compound & symmetry & system & observed & functional & calculated band gap [eV] \\
\hline
Zn3Mg3S4Se2 & P3m1 & +1% uniaxial strain along [1-100] & - & r2SCAN50 & 5.67 \\
Ag3PS4 (silver thiophosphate) & Pmn21 & - & optical gap 2.43 eV (at room temperature, by diffuse reflectance) & HSE06 & 2.25 \\
ZnLi2GeS4 & I-42m & - & ZnLi2GeS4 (β, monoclinic, Pc): band gap 3.49 eV & PBEsol & 2.14 \\
Na2UF8 & I4/mmm & - & - & DD-r2SCANH & 8.26 \\
MnAt2 & C2/m & - & - & r2SCAN+D3(BJ) & 2.01 \\
IrSb & Fm-3m & - & - & TM & 0.00 \\
Ta3Ba4LiO12 & Im-3m & - & - & evGW@r2SCAN & 5.20 \\
Pd4FeSi2 & R-3m & on the lattice of FeRh4Si2 & - & BLYP & 0.00 \\